DFT results

compound	symmetry	system	observed	method	remark	result
tetragonal Ba6InGaO10	No. 121	+3% biaxial strain parallel to (001), zero out-of-plane strain	-	r2SCAN+D3(BJ)	-	density of states within about 0.4 eV of the Fermi level 1.134 states/eV per atom; energy relative to the unstrained cell 14.30 meV/atom; mean in-plane stress, positive in tension 4.040 GPa
monoclinic Re3S4SeTe	No. 8	-	-	SCAN	-	density of states within about 0.4 eV of the Fermi level 0.373 states/eV per atom
Pd2Ag2Al	Fmmm	-	-	LDA	-	density of states within about 0.4 eV of the Fermi level 0.275 states/eV per atom
monoclinic W2SnSe3S2Te	No. 8	-	-	rVV10	-	density of states within about 0.4 eV of the Fermi level 0.293 states/eV per atom; energy of mixing from W2SnS5Te and W2SnSe5Te in the Cm structure -2.264 meV/atom
cubic W2ZnO4	No. 227	(111) biaxial strain, ε = -0.75%	-	rev-vdW-DF2	-	density of states within about 0.4 eV of the Fermi level 0.400 states/eV per atom
tetragonal Ti3FeRh2	No. 123	-	-	r2SCAN+rVV10	-	density of states within about 0.4 eV of the Fermi level 0.806 states/eV per atom
monoclinic PdPtZn10	No. 12	-	-	LDA	-	density of states within about 0.4 eV of the Fermi level 0.239 states/eV per atom
cubic MnGa4	No. 229	-	ordered moment = 0.8 μB (cubic PtHg4 type, for Mn, 1.5 K, neutron powder diffraction)	rSCAN	-	density of states within about 0.4 eV of the Fermi level 0.244 states/eV per atom; largest spin moment on one atom 1.860 μB
monoclinic Hf3FeCo2Pt6	No. 12	-	-	optB88-vdW	-	density of states within about 0.4 eV of the Fermi level 0.621 states/eV per atom; spin polarisation near the Fermi level -69.79 %; largest spin moment on one atom 2.259 μB
HgGaAsTe	Cm	-	-	r²SCAN	-	density of states within about 0.4 eV of the Fermi level 0.080 states/eV per atom
orthorhombic Ge2Sc	No. 69	-	-	r²SCAN	-	density of states within about 0.4 eV of the Fermi level 0.570 states/eV per atom; Drude plasma energy (mean over directions) 6.215 eV; resistivity times mean free path, ρλ (mean over directions) 10.41 10⁻¹⁶ Ω m²
rhombohedral Pt3In	No. 166	-	-	rSCAN	-	density of states within about 0.4 eV of the Fermi level 0.661 states/eV per atom
Pd3Pt3Cu2	Immm	-	-	HSE	-	density of states within about 0.4 eV of the Fermi level 0.758 states/eV per atom; shear modulus (Hill average) 66.27 GPa; Young's modulus (Hill average) 178.9 GPa; highest zone-centre vibration of the computed cell 228.0 cm⁻¹; energy of mixing from Pt3Cu and Pd3Cu in the P4/mmm structure -13.29 meV/atom; Poisson's ratio (Hill average) 0.350
Mg2LaZn2	Fmmm	-	-	optB86b-vdW	-	density of states within about 0.4 eV of the Fermi level 0.791 states/eV per atom
orthorhombic NbRu	No. 65	-	-	SCAN	-	density of states within about 0.4 eV of the Fermi level 0.858 states/eV per atom
rhombohedral ordered Zr0.25Ti0.75Te2	No. 166	-0.5% [1-100] uniaxial strain	-	rVV10	doubtful	density of states within about 0.4 eV of the Fermi level 0.516 states/eV per atom
trigonal ZrNbWN3	No. 164	-	-	r²SCAN	-	density of states within about 0.4 eV of the Fermi level 0.359 states/eV per atom
SrAg3AlGa	P63/mmc	-	-	r2SCAN+SOC	doubtful	density of states within about 0.4 eV of the Fermi level 0.408 states/eV per atom
Ta2Ru3	Fmmm	-	-	SCAN+rVV10	-	density of states within about 0.4 eV of the Fermi level 0.587 states/eV per atom
Sc6Ir3NiPd2	Cmmm	-	-	GGA-PBEsol	-	density of states within about 0.4 eV of the Fermi level 0.559 states/eV per atom; shear modulus (Hill average) 57.23 GPa; Young's modulus (Hill average) 152.2 GPa; highest zone-centre vibration of the computed cell 317.5 cm⁻¹; energy of mixing from Sc2IrPd and Sc2IrNi in the P4/mmm structure 6.284 meV/atom; Poisson's ratio (Hill average) 0.329
RhCu5	P2/m	-	-	HSE	-	density of states within about 0.4 eV of the Fermi level 0.295 states/eV per atom
orthorhombic YAgCuIn	No. 44	-	-	SOGGA	-	density of states within about 0.4 eV of the Fermi level 0.359 states/eV per atom
orthorhombic CaMgSn	No. 62	-	-	r²SCAN	-	density of states within about 0.4 eV of the Fermi level 0.126 states/eV per atom; shear modulus (Hill average) 33.81 GPa; Young's modulus (Hill average) 80.97 GPa; Poisson's ratio (Hill average) 0.198; longitudinal speed of sound in a polycrystal 4.880 km/s; transverse speed of sound in a polycrystal 2.996 km/s
trigonal NbW3Se7Te	No. 156	-	-	rVV10	-	density of states within about 0.4 eV of the Fermi level 0.297 states/eV per atom; shear modulus (Hill average) 30.37 GPa; Young's modulus (Hill average) 75.63 GPa; elastic constant C11 157.3 GPa; elastic constant C12 38.62 GPa; elastic constant C13 13.83 GPa